Simulation summary

When NiCr3O6 in R-3m is calculated with r2SCAN+U, the atomic volume is 10.5 Å³ per atom.
When VSbO4Se in P1 is calculated with r2SCAN+U+rVV10, the atomic volume is 14.2 Å³ per atom.
We ran the RPA on the volume (on r2SCAN's orbitals) on orthorhombic-I HfO2 in Pbca and found that its equilibrium volume V_0 within the random phase approximation (RPA) is 10.93 Å³ per atom. Experimentally, it has a volume of 11.04 Å³/atom (diffraction).
We ran DFT (r2SCAN) on Cu8In6RhSnO16 in R-3m and found that its modulus of rigidity (G) is 39 GPa and its elastic modulus is 108 GPa.